* tetragonal TiCu2Ag (P4mm, No. 99): HSE06 (remark: doubtful: it includes the strain energy of another functional's geometry) energy of formation 0.1 eV/atom
* rhombohedral AlB3N3P (R3m, No. 160): RPA@r2SCAN energy of formation -0.7 eV/atom
* tetragonal Zr2InAl (I-4m2, No. 119): MACE-MPA-0 (machine-learned potential) energy of formation -0.3 eV/atom
* cubic GaVO4 (F-43m, No. 216): TM energy of formation -2.1 eV/atom
* orthorhombic Bi2OS2 (Ibam, No. 72): r2SCAN energy of formation -0.7 eV/atom
* orthorhombic TiHfSi2 (Pmc21, No. 26): r2SCAN energy of formation -0.8 eV/atom
* cubic Ta3Hg (Pm-3n, No. 223): SevenNet-0 (machine-learned potential) energy of formation 0.1 eV/atom
* tetragonal SrAuSi (I-4m2, No. 119): r2SCAN+D3(BJ) energy of formation -0.7 eV/atom
* tetragonal ScRhNi2 (P4/mmm, No. 123): r2SCAN+rVV10 energy of formation -0.5 eV/atom
* tetragonal SrAuZn2Ga (I4mm, No. 107): MACE-MPA-0 (machine-learned potential) energy of formation -0.4 eV/atom
* CdMgSSe (Pm): SCAN+rVV10 energy of formation -1.1 eV/atom
* tetragonal Y3Mg2Al (P4/mmm, No. 123): PBEsol energy of formation -0.2 eV/atom
* cubic Ca3AsBr3 (Pm-3m, No. 221): MS0 energy of formation -2.0 eV/atom
* tetragonal HfZr2CN2 (I4mm, No. 107): optB88-vdW (remark: doubtful: it includes the strain energy of another functional's geometry) energy of formation -1.7 eV/atom
* MgHg5Se4Te2 (P3m1): PBEsol energy of formation -0.3 eV/atom
* inverse Heusler Fe2CoGa: HSE06 energy of formation -0.1 eV/atom
* tetragonal Ru5TiSi4 (P4/mmm, No. 123): PBEsol energy of formation -0.7 eV/atom
* tetragonal LiSr2CuO4 (P4/mmm, No. 123): optB86b-vdW energy of formation -2.2 eV/atom
* cubic TiOs2Si (Fm-3m, No. 225): PBEsol energy of formation -0.6 eV/atom
* trigonal Ti5VAl2C4 (P3m1, No. 156): LDA (remark: doubtful: it includes the strain energy of another functional's geometry) energy of formation -0.8 eV/atom
* tetragonal Ga4CO4 (I-4, No. 82): HSE06 energy of formation -1.4 eV/atom
* orthorhombic TiNbRu4Al2 (Pmm2, No. 25): LAK (remark: doubtful: it includes the strain energy of another functional's geometry) energy of formation -0.4 eV/atom
* RaAuSF (P4/nmm): HSE06 energy of formation -1.9 eV/atom
* rhombohedral Ge3BiGaTe6 (R3m, No. 160): r2SCAN+SOC (remark: doubtful: it includes the strain energy of another functional's geometry) energy of formation -0.1 eV/atom
* CsRbLi3I5 (Cm): PBEsol energy of formation -1.5 eV/atom
* orthorhombic Ba8SbAs3 (Amm2, No. 38): GAM energy of formation -0.5 eV/atom
* monoclinic K2AcSbTe4 (P2/m, No. 10): r2SCAN+SOC energy of formation -1.2 eV/atom
* In2Ga5P7 (R3m): HSE06 energy of formation -0.4 eV/atom
* TaWCN (Pmn21): HSE06 (remark: doubtful: it includes the strain energy of another functional's geometry) energy of formation -0.5 eV/atom
* monoclinic LiMnO2 (P2/c, No. 13): HSE06 (remark: doubtful: it includes the strain energy of another functional's geometry) energy of formation -2.0 eV/atom; vs experiment: LiMnO2 (Pmmn): formation enthalpy = -839.4 kJ/mol (powder, 300 K)
* hexagonal Mg2Mn3O8 (P63mc, No. 186): PBEsol (remark: doubtful: the cells may differ in a second way, such as a distortion that only some of them made, so their differences needn't come from the stated change) energy of formation -2.1 eV/atom
* trigonal W4STe7 (P3m1, No. 156): BEEF-vdW energy of formation -0.1 eV/atom